Simulation summary

BaMgAg2In2 (P-3m1) | HSE | density of states N(E) averaged over approximately E<sub>F</sub> ± 0.2 eV 0.476 states/eV per atom
HfWGa4 (F-43m) | PET-OMat-S (machine-learned potential) | cell volume per atom 16 Å³ per atom
orthorhombic perovskite potassium niobium oxide, +1.12% shear deformation between [001] and [100] | GGA-PBEsol | static dielectric constant ε<sub>0</sub> 80; vs expt.: unstrained KNbO3 (Amm2): static permittivity = 700 (293 K, approximate value)
full-Heusler Ga<sub>2</sub>IrLi | SG4 | cell volume per atom 14 Å³ per atom; vs expt.: volume = 13.53 Å³/atom (diffraction)
orthorhombic Rh<sub>5</sub>Sb<sub>3</sub> (Cmmm) | HSE | cell volume per atom 16 Å³ per atom
La8Se11S (Pm) | GGA-PBEsol | polycrystalline longitudinal sound velocity 4.222 km s⁻¹ | v<sub>t</sub> (polycrystal) 2.291 km s⁻¹ | Θ<sub>D</sub> (elastic) 254.2 K
wurtzite BeO (P63mc) | r²SCAN | ΔE<sub>f</sub> -3.0 eV/atom; vs expt.: formation enthalpy = -609.4 kJ/mol (bromellite, 298.15 K)
orthorhombic Al<sub>5</sub>PtMoNb (Pmm2) | WC | density of states N(E) averaged over approximately E<sub>F</sub> ± 0.2 eV 0.434 states/eV per atom
tetragonal Pt<sub>4</sub>Ti (I4/m) | SevenNet-l3i5 (machine-learned potential) | incompressibility 231 GPa
monoclinic GaInS<sub>2</sub> (P2<sub>1</sub>/m), (010)-plane biaxial strain: +2.4% | r2SCANh | calculated minimum vertical band gap 2.114 eV
hexagonal gallium(III) phosphide, under biaxial strain of +1.5% in the (10-10) plane, other dimensions fixed | r²SCAN | calculated minimum vertical band gap 1.674 eV; vs expt.: GaP (P63mc): band gap = 2.19 eV (nanostructure, film, 10 K, photoluminescence excitation)
cubic TaFeF<sub>6</sub> (Fm-3m), uniaxially strained by +1% along [001] | r²SCAN | calculated E<sub>gap</sub> 0.0 eV
orthorhombic Hg<sub>3</sub>CdS<sub>3</sub>Te (Pmn2<sub>1</sub>) | HSE | ΔE<sub>f</sub> -0.4 eV/atom
Au (gold), uniaxially strained by +1.5% along [001] | OFR2 (remark: doubtful: the k-mesh, or the interpolation on it, may be too coarse) | cell volume per atom 17 Å³ per atom; vs expt.: unstrained Au (Fm-3m): volume = 16.88 Å³/atom (293 K, diffraction)
orthorhombic CdSiPBi (I2<sub>1</sub>2<sub>1</sub>2<sub>1</sub>) | PET-OMat-S (machine-learned potential) | cell volume per atom 28 Å³ per atom
D022 Pt<sub>3</sub>V (I4/mmm) | r2SCAN+rVV10 | density of states N(E) averaged over approximately E<sub>F</sub> ± 0.2 eV 0.751 states/eV per atom | Fermi-surface average of v<sub>F</sub> 4.028 10⁵ m/s | spin polarization near E<sub>F</sub> 41.08 % | maximum local spin moment 1.275 Bohr magnetons; vs expt.: Pt3V (phase not stated): ordered moment = 1 μB (for V, 1.7 K, atomically ordered)